Calculated properties

With DFT-r2SCAN, we obtain for orthorhombic Mo$_2$VTiN$_2$ (Imm2) a volume per atom of 11.4 A^3/atom.
Calculations on tetragonal TaNa$_2$RbSe$_4$ (I$\bar{4}$2m) with DFT-PBEsol yield a static dielectric constant κ of 8.9.
Calculations on rhombohedral Zr$_3$CN (R32) with MS-B86bl yield a density of electronic states g(E) within roughly 0.2 eV on either side of the Fermi level of 0.752 states/eV per atom.
With DFT-HSE06, we obtain for trigonal ZrSnSe$_3$Te (P3m1) a density of electronic states g(E) within roughly 0.2 eV on either side of the Fermi level of 0.065 states/eV per atom.
With HSE06+BSE, we obtain for monoclinic ordered Cs$_{0.5}$K$_{0.5}$BeBr$_3$ (Cm) ((100) in-plane biaxial strain of +1.5%) a lowest direct exciton binding energy of 0.713 eV and an index of refraction n at a wavelength of 589 nm accounting for electron-hole attraction of 1.849.
Calculations on tetragonal RbNaSe (P4/nmm) with DFT-PBEsol (remark: without LO-TO splitting) yield a highest-frequency Γ mode without LO–TO splitting of 200 1/cm.
Calculations on ZrNbRu2 (Fm-3m) with DFT-PBEsol (remark: doubtful: two programs disagree under PBEsol) yield an electron-phonon resistivity at 300 K of 43.4 μΩ-cm.
With DFT-r2SCAN, we obtain for SrBaAsCl (R3m) (remark: without LO-TO splitting) a highest-frequency Γ mode without LO–TO splitting of 161 1/cm.
With rVV10, we obtain for triclinic PN$_2$F$_5$ (P1) (at 1.5 gigapascals) a density of 2.282 g/cc, a mean nearest-neighbour (NN) spacing of 1.460 angstrom, a minimum first-shell distance around F of 1.565 angstrom and a maximum first-shell bond length around fluorine of 1.608 angstrom.
With DFT-HSE06, we obtain for hexagonal GaPdHf (P$\bar{6}$m2) a density of electronic states g(E) within roughly 0.2 eV on either side of the Fermi level of 0.567 states/eV per atom and a mean Fermi velocity ⟨v$_F$⟩ of 4.928 10⁵ m/s.
With AM05, we obtain for tetragonal AlIr$_2$Mo (P4/mmm) (lattice parameters set to MoNi$_2$Al values) a density of electronic states g(E) within roughly 0.2 eV on either side of the Fermi level of 0.320 states/eV per atom and a mean Fermi velocity ⟨v$_F$⟩ of 6.640 10⁵ m/s.
Calculations on cubic BiInY$_6$O$_2$ (Fm$\bar{3}$m) (uniaxial strain ε = +1% along [110]) with DFT-PBEsol (remark: without LO-TO splitting) yield a highest-frequency Γ mode without LO–TO splitting of 384 1/cm.
With optB86b-vdW, we obtain for orthorhombic PbV$_5$ (Cmmm) a density of electronic states g(E) within roughly 0.2 eV on either side of the Fermi level of 0.935 states/eV per atom.
Calculations on trigonal ZrSi$_4$C$_5$ (P3m1) with SevenNet-0 (machine-learned potential) (remark: without LO-TO splitting) yield a highest-frequency Γ mode without LO–TO splitting of 854 1/cm.
Calculations on rhombohedral AuCo$_3$Ca$_2$ (R$\bar{3}$m) ((10$\bar{1}$0) in-plane biaxial strain of +2%) with DFT-r2SCAN yield a volume per atom of 17.6 A^3/atom.
In the lab, Bi2Te1.5S1.5 (alloy, R-3m) shows a band gap of 0.2 eV (ARPES at 10-80 K). With DSH, we obtain for orthorhombic ordered Bi$_2$Te$_{1.5}$S$_{1.5}$ (Pmn2$_1$) a calculated band gap E$_g$ of 1.20 eV.